Calculated properties

* tetragonal O4SiZr(110) surface (space group I41/amd), 7.1-Å-thick slab: RPBE electron affinity χ 3.5 eV
* rhombohedral F6LiRu (space group R-3), cobalt replacing ruthenium, on 1 of 4 sublattice sites: GGA-PBE lattice constant a 5.234 Å, c-axis length 13.54 Å, mean distance between the dopant and its 6 nearest neighbours 1.784 Å, ΔV/V (per-atom volumes) -3.215 %
* hexagonal MoS4W (space group P-6m2), chromium replacing tungsten, 1-in-4 doping, with +1.6% equibiaxial strain parallel to (0001): rev-vdW-DF2 (remark: doubtful) ΔE_sub 0.7 eV
* Si2CGe (space group Pmm2), neutral Ge vacancy (site 3 of 3), 32-atom cell, from the pure elements: PET-OMat-S (machine-learned potential) defect formation energy 1.2 eV
* trigonal S2Se2SnTi (space group P3m1), neutral tin interstitial, periodic cell with 24 atoms: r²SCAN+D3(BJ) max. displacement of host atoms 0.397 Å
* orthorhombic HfO8V3 (space group Pmmm): r²SCAN near-Fermi-level density of states (DOS, window half-width ≈ 0.4 eV) 0.440 states/eV per atom, spin polarisation of the electronic states near the Fermi level 99.92 %, largest atomic spin magnetic moment 1.147 Bohr magnetons
* monoclinic O7ScSi2Y (space group C2), neutral vacancy on the oxygen sublattice (site 1 of 4), 33-atom supercell, elemental reference states: GGA-PBEsol defect formation energy 6.0 eV
* In4AsSbP2 (space group Amm2): PET-OMat-S+D3(BJ) (machine-learned potential) Voigt–Reuss–Hill shear modulus 25.22 GPa, Hill Young's modulus EH 65.36 GPa, highest Γ-point phonon frequency of the simulation cell 293.6 1/cm, mixing enthalpy with respect to Amm2 In4AsSb3 and Amm2 In4AsP3 26.76 meV atom⁻¹, Poisson's ratio νH in the Hill approximation 0.296, empirical-model Hv 3.808 GPa
* gamma-O7Si2Y2(010) surface (space group P21/c), 5.4-Å-thick slab: r²SCAN average nearest-neighbor distance ⟨dNN⟩ 1.729 Å, slab thickness between the outermost nuclei 4.176 Å, min. internuclear distance 1.615 Å
* rhombohedral Mg2S5Zn3 (space group R3m), indium replacing magnesium (site 2 of 2), on 1 of 8 sublattice sites: SevenNet-0 (machine-learned potential) ΔE_sub 1.9 eV
* Sb2Te3 (space group R-3m), neutral Sb vacancy, 35-atom cell, Te-rich: PBE+D3(BJ) (remark: doubtful) defect formation energy 1.1 eV
* orthorhombic Ge2Si5 (space group Imm2), carbon replacing germanium (site 4 of 4), on 1 of 8 sublattice sites: MACE-MPA-0 (machine-learned potential) ΔE_sub 1.5 eV
* hexagonal Hf2S(10-10) surface (space group P63/mmc), 8.8-Å-thick slab: revPBE near-Fermi-level density of states (DOS, window half-width ≈ 0.2 eV) 0.884 states/eV per atom
* trigonal N2TiW(10-10) surface (space group P-3m1), 7.3-Å-thick slab: GGA-PBEsol near-Fermi-level density of states (DOS, window half-width ≈ 0.2 eV) 0.522 states/eV per atom
* rhombohedral GeSi3 (space group R3m): GGA-PBE theoretical direct band gap 1.034 eV
* tetragonal Cl2CsISn (space group P4/mmm): GGA-PBEsol ΘD (elastic) 154.2 K
* tetragonal CdMoO6Te (space group P-421m), atomically thin sheet, 2-layer: r²SCAN ionisation energy 8.4 eV
* TaMoCo6 (space group P4/mmm), W substituting for Ta, 1 in 4: PET-MAD-S 1.6 (machine-learned potential) ΔE_sub 0.8 eV
* orthorhombic Ag2PdSn(100) surface (space group Pmmn), 7.0-Å-thick slab: GGA-PBE (remark: doubtful: it includes the strain energy of another functional's geometry) surface formation energy 0.6 J/m2
* trigonal As2CoNi(11-20) surface (space group P-3m1), 7.2-Å-thick slab: GGA-PBEsol work function 5.0 eV
* rhombohedral K4P2Zn(11-20) surface (space group R-3m), 11.2-Å-thick slab: GGA-PBEsol surface formation energy 0.3 J/m2
* orthorhombic Cd2MgS3(100) surface (space group Pmn21), 8.2-Å-thick slab: HSE06@PBE theoretical direct band gap 3.102 eV
* α-SSn, atomically thin sheet, 3-layer: LDA electron affinity χ 3.7 eV; vs measured: SSn (Pnma): electron affinity 3.65 eV (single crystal, 300 K, XPS and IPES)
* B19 IrMo(001) surface (space group Pmma), 9.6-Å-thick slab: vdW-DF-cx near-Fermi-level density of states (DOS, window half-width ≈ 0.2 eV) 0.955 states/eV per atom
* monoclinic Cd3MgO8Zn4 (space group Cm): r²SCAN+D3(BJ)-ATM theoretical max. energy gap near EF 0.925 eV, theoretical highest occupied to lowest unoccupied eigenvalue gap 0.925 eV
* tetragonal AlInSb2 (space group P-4m2), neutral vacancy on the aluminum sublattice, 32-atom supercell, elemental reference states: LDA defect formation energy 1.9 eV
* trigonal CdO2Zn (space group P3m1), neutral cadmium on the zinc site (site 2 of 2), 32-atom supercell, elemental reference states: MACE-MPA-0 (machine-learned potential) defect formation energy 0.8 eV
* tetragonal CsMnSb (space group P4/nmm), bismuth replacing antimony, on 1 of 8 sublattice sites: r²SCAN cell spin magnetic moment 0.000 Bohr magnetons, largest atomic spin magnetic moment 4.128 Bohr magnetons
* tetragonal GeS4Sn (space group I-4), antimony replacing germanium, on 1 of 5 sublattice sites: GGA-PBEsol cell spin magnetic moment 1 Bohr magnetons, largest atomic spin magnetic moment 0.124 Bohr magnetons
* antifluorite Mg2Si: MACE-MPA-0+D3(BJ) (machine-learned potential) bulk modulus B 56 GPa; vs measured: bulk modulus 57 GPa
* hexagonal GaP: revPBE theoretical Eg 1.3 eV; vs measured: GaP (P63mc): band gap 2.19 eV (nanostructure, film, 10 K, photoluminescence excitation)
* WO3 (space group Cmcm), neutral H interstitial, 32-atom cell: r²SCAN max. displacement of host atoms 0.012 Å